Computed values

When LaInO₃ [No. 167] is calculated with r2SCANh, the calculated min. direct gap is 4.497 eV.
We ran DFT-LDA on SnPtS₄ [No. 10] ((001) plane strained biaxially by -2.25%) and found that its calculated min. direct gap is 0.832 eV.
We ran HSE06@PBE on Ca₃MgF₈ [No. 65] and found that its calculated min. direct gap is 8.647 eV.
We ran TPSS on B2 RbBr and found that its calculated min. direct gap is 4.447 eV. As measured, RbBr (rocksalt, Fm-3m) has a band gap of 7.4 eV.
When cubic HfO2 [Fm-3m] (at 6 GPa) is calculated with HSE06@PBE, the calculated min. direct gap is 5.662 eV. When HfO2 (monoclinic, P21/c) at ambient pressure is measured, the smallest direct gap is 5.61 eV (powder, 300 K, diffuse reflectance).
We ran DFT (PBE) on Tl₂Se [No. 194] (pressure: 0.5 GPa) (remark: doubtful: the gap is so narrow that the bands may be crossed or inverted) and found that its calculated min. direct gap is 0.241 eV.
We ran PBE0@PBE on Ga₂AlP₂As [No. 156] and found that its calculated min. direct gap is 2.505 eV.
We ran DFT (PBEsol) on Ba₂HfZrO₆ [No. 225] ((001) plane strained biaxially by -3%) and found that its calculated min. direct gap is 3.226 eV.
We ran GW (G₀W₀@PBE) on ZnO [P42/mnm] and found that its calculated min. direct gap is 1.799 eV. Experimentally, ZnO (hexagonal, P63mc) has a band gap of 3.3 eV.
When K₂SeO [No. 186] (uniaxial strain ∥ [0001]: +1.6%, transverse dimensions constant) is calculated with r2SCAN+D4, the calculated min. direct gap is 1.313 eV.
When Li₂TaNbO₆ [No. 5] ((001) plane strained biaxially by -2.25%) is calculated with r2SCAN meta-GGA, the calculated min. direct gap is 4.257 eV.
We ran SCAN on zincblende SiSn and found that its calculated min. direct gap is 0.592 eV.
We ran DFT-LDA on Zn₂In₂O₅ [No. 194] and found that its calculated min. direct gap is 0.800 eV.
When Cu2InGaO4 [P-3m1] (+1.2% uniaxial strain along [1-100]) is calculated with HSE06 hybrid DFT, the calculated min. direct gap is 2.994 eV.
When Sn₂SSe₃ [No. 164] ((0001) plane strained biaxially by -3%) is calculated with DFT-LDA, the calculated min. direct gap is 0.682 eV.
When BaAlBO₃F₂ [No. 190] is calculated with PBE0@PBE, the calculated min. direct gap is 9.160 eV. In experiments on it, the optical gap is 7.52 eV (UV absorption edge).
We ran r2SCAN meta-GGA on rutile MgF2 [P42/mnm] (+1% biaxial strain in the (001) plane) and found that its calculated min. direct gap is 7.969 eV. When unstrained MgF2 (P42/mnm) is measured, the band gap is 12.0 eV.
When Li₂BaSi₄ [No. 46] is calculated with DFT (PBEsol), the calculated min. direct gap is 0.971 eV.
When NaAgH₂O₂ [No. 28] ((010) plane strained biaxially by +2.4%) is calculated with HSE06@PBE, the calculated min. direct gap is 2.727 eV.
We ran DFT-LDA on La₂ZrN₂S₂ [No. 187] and found that its calculated min. direct gap is 0.170 eV.
When Rb₂CsScF₆ [No. 87] ((110) plane strained biaxially by +1.2%) is calculated with LAK, the calculated min. direct gap is 6.689 eV.
When β-Si3N4 [P63/m] (started as P63) is calculated with DFT (PBE), the calculated min. direct gap is 4.446 eV. In the lab, Si3N4 (cubic spinel, Fd-3m) shows a band gap of 4.8 eV (powder, soft X-ray absorption and emission spectroscopy).
When MgCdZnO₃ [No. 156] (uniaxial strain ∥ [0001]: +4.5%, transverse dimensions constant) is calculated with GW (G₀W₀@PBE), the calculated min. direct gap is 0.963 eV.
When Sn5MgO6 [Pm] is calculated with rSCAN, the calculated min. direct gap is 2.124 eV.